Computed values

Calculations on PbIn2ZrO6 (R32, no. 155) with DFT (LDA) yield a hole mass (harmonic mean over directions) of 1.958 m_e.
Calculations on Ge2Sc2STe4 (Cm, no. 8) with DFT (r2SCAN) yield a hole mass (harmonic mean over directions) of 0.261 m_e.
Calculations on Ga2Al3As5 (I-4m2) (-0.8% biaxial strain in the (001) plane) with r2SCAN+D3(BJ) yield a hole mass (harmonic mean over directions) of 0.225 m_e, an energy relative to the unstrained cell of 1.168 meV/atom and a mean in-plane stress, positive in tension of -1.011 GPa.
With rev-vdW-DF2, we obtain for ordered Sn0.2Ge0.8S0.2Te0.8 (R3m, no. 160) (+1% [11-20] uniaxial strain) (remark: doubtful) a hole mass (harmonic mean over directions) of 0.192 m_e.
Calculations on Ga2AlSb3 (I-4m2, no. 119) with DFT (PBEsol) yield a hole mass (harmonic mean over directions) of 0.067 m_e, a shear modulus (Hill average) of 30.58 GPa, a Young's modulus (Hill average) of 76.81 GPa, an elastic constant C11 of 98.68 GPa and an elastic constant C12 of 20.52 GPa.
With DFT (LDA), we obtain for GeZrSi2O8 (I-4m2, no. 119) a hole mass (harmonic mean over directions) of 1.935 m_e.
When WSe2 (1H monolayer, P63/mmc) is measured, the hole mass is 0.4 m_e (monolayer, doped, scanning SET compressibility). With DFT (LDA), we obtain for 2H-tungsten diselenide ((0001) biaxial strain, ε = +0.5%) a hole mass (harmonic mean over directions) of 0.819 m_e, an energy relative to the unstrained cell of 0.741 meV/atom and a mean in-plane stress, positive in tension of 1.206 GPa.
With DFT (PBEsol), we obtain for ordered RbMg0.5Zn0.5F3 (P4/mmm, no. 123) ((001) biaxial strain, ε = +0.75%) (remark: doubtful) a hole mass (harmonic mean over directions) of 1.184 m_e.
Calculations on HfZr2GeO8 (R-3m) with DFT (PBEsol) yield a hole mass (harmonic mean over directions) of 0.995 m_e.
With DFT (PBE), we obtain for BaTiO3 (Amm2) (+3% uniaxial strain along [100]) a hole mass (harmonic mean over directions) of 1.272 m_e, an energy relative to the unstrained cell of 6.268 meV/atom and a uniaxial stress, positive in tension of 5.053 GPa.
With DFT (PBE), we obtain for BaSrAsI (R3m, no. 160) (remark: doubtful) a hole mass (harmonic mean over directions) of 0.711 m_e.
With optB88-vdW, we obtain for ZrGeSiO6 (P2, no. 3) (remark: doubtful) a hole mass (harmonic mean over directions) of 2.704 m_e.
With r2SCAN+rVV10, we obtain for Na2TeCl3Br3 (R3m, no. 160) a hole mass (harmonic mean over directions) of 1.457 m_e.
With DFT (r2SCAN), we obtain for ScTaO4 (I41/a) (+1.12% shear strain between [110] and [001]) a hole mass (harmonic mean over directions) of 1.762 m_e, an energy relative to the unstrained cell of 0.069 meV/atom and a shear stress of 0.143 GPa.
With DFT (PBEsol), we obtain for ordered Ge0.5Si2.5N4 (Pm, no. 6) ((010) biaxial strain, ε = -3%) a hole mass (harmonic mean over directions) of 0.992 m_e, an energy relative to the unstrained cell of 32.74 meV/atom and a mean in-plane stress, positive in tension of -16.31 GPa.
Calculations on PbSnZr2O6 (R3m) with DFT (PBEsol) (remark: doubtful) yield a hole mass (harmonic mean over directions) of 0.982 m_e.
With DFT (r2SCAN), we obtain for ordered Hf0.5Ti0.5O2 (I-4m2, no. 119) ((001) biaxial strain, ε = -2.4%) a hole mass (harmonic mean over directions) of 3.350 m_e.
With DFT (PBE), we obtain for ordered Mg0.4Cd0.6S0.8Se0.2 (R3m, no. 160) a hole mass (harmonic mean over directions) of 0.457 m_e.
Calculations on Hf2TiS6 (C2/m, no. 12) ((001) in-plane biaxial strain of +2%, no out-of-plane cell relaxation) with PBE+D3(BJ) yield a hole mass (harmonic mean over directions) of 0.617 m_e, an energy relative to the unstrained cell of 8.164 meV/atom and a mean in-plane stress, positive in tension of 3.255 GPa.
Calculations on wolframite-type magnesium tungstate with DFT (r2SCAN) (remark: doubtful) yield a hole mass (harmonic mean over directions) of 3.999 m_e.
With DFT (LDA), we obtain for ordered AlSe0.75S0.25 (P3m1, no. 156) ((0001) biaxial strain, ε = -1.5%) a hole mass (harmonic mean over directions) of 0.433 m_e.
Calculations on Zn4HfSnO8 (P2/m) with DFT (r2SCAN) yield a hole mass (harmonic mean over directions) of 1.118 m_e.
With DFT (LDA), we obtain for GeBi4Te7 (P-3m1, no. 164) a hole mass (harmonic mean over directions) of 0.081 m_e.
With DFT (r2SCAN), we obtain for ZnLa2O4 (I4/mmm) a hole mass (harmonic mean over directions) of 0.698 m_e.